First-principles data

With DFT-PBEsol, we obtain for stannite Cu2CdSiTe4 in I-42m (+1.5% biaxial strain in the (001) plane) (remark: without LO-TO splitting) a top optical phonon of 343 cm-1.
With PET-OMAD-S (machine-learned potential), we obtain for GePb2Si2 in R-3m (remark: without LO-TO splitting) a top optical phonon of 490 cm-1.
With DFT-PBEsol, we obtain for InNbO4 in F-43m (remark: without LO-TO splitting) a top optical phonon of 973 cm-1. In experiments on InNbO4 (P2/c), the highest zone-centre phonon is 817 cm⁻¹ (powder, Raman spectroscopy).
With PET-OMAD-S (machine-learned potential), we obtain for Mg2Se3TeZn2 in Pm (remark: without LO-TO splitting) a top optical phonon of 300 cm-1.
With DFT (r2SCAN), we obtain for AgInTe2 in R3m (remark: without LO-TO splitting) a top optical phonon of 186 cm-1. In experiments on AgInTe2 (I-42d), the highest zone-centre phonon is 168 cm⁻¹ (far-infrared reflectivity).
With hybrid DFT (HSE06), we obtain for BaTiP2 in R-3m (remark: without LO-TO splitting) a top optical phonon of 314 cm-1.
Calculations on AsV in I41md with DFT (LDA) (remark: without LO-TO splitting) yield a top optical phonon of 319 cm-1.
With DFT (r2SCAN), we obtain for AlKS2 in I-42d (remark: without LO-TO splitting) a top optical phonon of 454 cm-1.
Calculations on O8PbSi3 in P2/m with DFT-PBEsol (remark: without LO-TO splitting) yield a top optical phonon of 897 cm-1.
Calculations on Au4Pt in I4/m (+1.5% (100) biaxial strain) with DFT (LDA) (remark: without LO-TO splitting) yield a top optical phonon of 167 cm-1.
Calculations on Mo2TiS3Se3 in P3m1 with r2SCAN+rVV10 (remark: without LO-TO splitting) yield a top optical phonon of 404 cm-1.
Calculations on BaO3Sb in R-3 (-2.25% (11-20) biaxial strain) with SevenNet-0 (machine-learned potential) (remark: without LO-TO splitting) yield a top optical phonon of 466 cm-1. Experiment gives unstrained BaO3Sb (breathing-distorted cubic perovskite, Fm-3m) a highest zone-centre phonon of 672 cm⁻¹ (powder, Raman scattering).
With SevenNet-l3i5 (machine-learned potential), we obtain for HfPd5 in Cmmm (remark: without LO-TO splitting) a top optical phonon of 190 cm-1.
With MACE-MPA-0+D3(BJ) (machine-learned potential), we obtain for COS in R3m (pressurized to 4.5 GPa) (remark: without LO-TO splitting) a top optical phonon of 2018 cm-1. In experiments on COS (R3m), the highest zone-centre phonon is 2004 cm⁻¹ (film, 65 K, infrared transmission at normal incidence).
Calculations on stannite CdCu2S4Sn (pressurized to 3 GPa) with hybrid DFT (HSE06) (remark: without LO-TO splitting) yield a top optical phonon of 374 cm-1.
With PET-OMat-S (machine-learned potential), we obtain for AgNTi3 in P63/mmc (remark: without LO-TO splitting) a top optical phonon of 797 cm-1.
With optB88-vdW, we obtain for beta-GaS in P63/mmc (uniaxial strain ∥ [11-20]: +2%) (remark: without LO-TO splitting) a top optical phonon of 352 cm-1. Measurements on unstrained GaS (layered hexagonal, P63/mmc) find a highest zone-centre phonon of 359 cm⁻¹ (Raman spectroscopy).
Calculations on MgN2Ti in I41/amd (using the MgTaN2 cell parameters) with DFT-PBEsol (remark: without LO-TO splitting) yield a top optical phonon of 556 cm-1.
With r2SCAN+D3(BJ), we obtain for W3MoS3Se5 in P3m1 (+1% biaxial strain in the (0001) plane) (remark: without LO-TO splitting) a top optical phonon of 418 cm-1.
Calculations on Sr2Zn2OSe2F2 in I4/mmm (on the lattice of Ba2Zn2OSe2F2) with DFT (r2SCAN) (remark: without LO-TO splitting) yield a top optical phonon of 329 cm-1.
With SevenNet-l3i5 (machine-learned potential), we obtain for SrGa2S2Se2 in Cccm (remark: without LO-TO splitting) a top optical phonon of 356 cm-1.
Calculations on CoInSc2 in P4/mmm (-1.5% (100) biaxial strain) with HISS (remark: without LO-TO splitting) yield a top optical phonon of 278 cm-1.
Calculations on CCr2LaSi2 in P4/mmm (uniaxial strain ∥ [001]: +1%) with SevenNet-0 (machine-learned potential) (remark: without LO-TO splitting) yield a top optical phonon of 378 cm-1.
With rVV10, we obtain for h-BN in P63/mmc (+4.5% shear strain between [1-100] and [0001]) (remark: doubtful: the differences between the cells may be largely numerical noise or rounding; without LO-TO splitting) a top optical phonon of 1324 cm-1. When unstrained BN (hexagonal, AA' stacking, P63/mmc) is measured, the highest zone-centre phonon is 1366 cm⁻¹ (Raman spectroscopy).
Calculations on CdMn2Si in P4/mmm with optPBE-vdW (remark: without LO-TO splitting) yield a top optical phonon of 340 cm-1.
Calculations on K2Se4TaTl in I-42m with rev-vdW-DF2 (remark: without LO-TO splitting) yield a top optical phonon of 262 cm-1.
Calculations on Al2PSb in Pmc21 (uniaxially strained by +2.4% along [001], zero transverse strain) with r2SCAN+D3(BJ)-ATM (remark: without LO-TO splitting) yield a top optical phonon of 407 cm-1.
With SOGGA, we obtain for Au2BaSn2 in I4/mmm (using the BaAu2Ga2 cell parameters) (remark: without LO-TO splitting) a top optical phonon of 198 cm-1.
Calculations on Sc2AsTe in P63/mmc with hybrid DFT (HSE06) (remark: without LO-TO splitting) yield a top optical phonon of 273 cm-1.
Calculations on As4Ge2MgZn in I-4 with DFT-PBEsol (remark: without LO-TO splitting) yield a top optical phonon of 305 cm-1.
Calculations on Ba4Se3Te in I4/mmm (uniaxial strain ∥ [110]: +0.5%) with DFT-PBEsol (remark: without LO-TO splitting) yield a top optical phonon of 132 cm-1.
Calculations on CaHInSi in P3m1 (using the CaInGeH cell parameters) with DFT (r2SCAN) (remark: without LO-TO splitting) yield a top optical phonon of 1139 cm-1.